Computed values

compound, symmetry, case, method, remark, result, expt.
monoclinic Na3BS3, No. 15, -, r2SCAN+rVV10, -, total magnetic moment per atom 0.00 μB per atom, -
cubic MnCd6O8, No. 225, -, r2SCAN+U, -, B0 140 GPa, -
Y3TaO7, C2221, -, HSE06, -, "a-axis lattice thermal conductivity at 300 K (BTE, HSE06) 2.46 W/(m·K); lattice thermal conductivity κb at 300 K from HSE06 BTE calculations 2.59 W/(m·K); HSE06 κph(300 K) along the crystallographic c axis from the Peierls–Boltzmann equation 3.60 W/(m·K); phonon mean-free-path at a normalised accumulated thermal conductivity of 0.5 at 300 K (Peierls–Boltzmann equation, HSE06) 23.2 nm; directionally averaged lattice thermal conductivity κL of the isotopically pure crystal at 300 K from the HSE06 phonon BTE 2.88 W/(m·K); Γ_4ph/Γ_total of heat-carrying modes (300 K, BTE, HSE06) 13.3 %", -
zinc-blende BeO, -, -, r2SCAN, -, total magnetic moment per atom 0.00 μB per atom, -
monoclinic GaAgSeS, No. 9, -, "AMSET without the carriers' screening of phonons (r2SCAN's bands fitted to HSE06's, with spin-orbit coupling)", -, "Fröhlich scattering fraction for electrons in the impurity-free crystal at 600 K 91 %; best-to-worst-axis S²σ ratio at 600 K from AMSET, at the electron concentration that maximizes the best-axis S²σ 1.1; maximum n-type power factor along the best axis at 600 K (AMSET) 4.8 μW/(cm K²); electrical conductivity at an electron concentration of 10¹⁹ cm⁻³ and 600 K (AMSET) 154 S/cm; AMSET-calculated mobility at 600 K for an electron concentration of 10¹⁹ cm⁻³ 96 cm2/V·s", -
monoclinic WNiO4, No. 13, -, HSE06, -, HSE06 maximum zone-center phonon frequency without the non-analytical term correction 915 cm⁻¹; integrated molar absorption coefficient of the strongest IR line at the HSE06 level 1429 km/mol per formula unit; summed intensity of all IR-active modes per unit volume with the HSE06 hybrid functional 97.12 km/mol per Å³; HSE06 IR intensity ratio I_max/ΣI 23 %, "highest zone-centre phonon = 891 cm⁻¹ (wolframite, monoclinic, powder, Raman)"
tetragonal InAgTe2, No. 122, -, "HSE06 with spin-orbit coupling where it matters, over all directions", -, conduction-band effective mass 0.08 m₀, -
orthorhombic Ga3Fe5, No. 65, -, r2SCAN, -, total magnetic moment per atom 1.63 μB per atom, -
ScZr2In, I4/mmm, -, r2SCAN, -, bandwidth of hyperbolic dispersion 0.00 eV; C* value in CIELAB colour space 4; CIELAB L* 79.8; CIE a* 4; b* value 1; minimum plasma frequency over polarization directions 2.19 eV, -
cubic Mg2Si, -, -, r2SCAN, -, r2SCAN Boltzmann-transport lattice thermal conductivity κl along the best-conducting direction at 300 K 12.46 W/(m·K), -
orthorhombic CuSm2RbSe4, No. 63, -, HSE06, 4f levels left out, calculated direct gap Eg^dir 1.86 eV, -
CsCl-type ZnMn, -, "j: 0.45, double counting: fixed, bands: r2scan, kelvin: 600", "r2SCAN+DMFT at 600 K with J = 0.45 eV and a fixed double counting, paramagnetic, with an assumed rate for phonons", -, paramagnetic-state electrical resistivity at 600 K from dynamical mean-field theory 157 μΩ·cm; S(600 K) from paramagnetic DMFT -5 μV K⁻¹, -
rhombohedral Sr2AsCl(0001) slab, No. 166, -, r2SCAN+rVV10, may be polar, surface formation energy 0.78 J m-2, -
AgZn2GaSe4, I-42m, -, "a photodiode's simulation (drift-diffusion, with HSE06's gap and carriers and r2SCAN's spectrum)", -, bandwidth × quantum efficiency 0.00 GHz; quantum efficiency under 980 nm illumination 0.00 %, -
orthorhombic GaY2Se, No. 63, -, Boltzmann equation in the hybrid HSE06, "without scattering by electrons; metallic, and in good metals electrons carry most of the heat; the lattice part leaves out scattering by electrons, so may be too high", anisotropy factor κ_lat(max)/κ_lat(min) at T = 300 K from the BTE with the HSE06 hybrid functional 2.29; LTC in the most thermally resistive direction at 300 K from the phonon Boltzmann equation at the HSE06 level 6.16 W/(m·K); average lattice thermal conductivity at 300 K from the Boltzmann transport equation (HSE06) 11.09 W/(m·K); average lattice thermal conductivity at 300 K for a grain size of 20 nm (HSE06) 4.46 W/(m·K), -
monoclinic In2F3, No. 12, -, r2SCAN, -, total magnetic moment per atom 0.00 μB per atom, -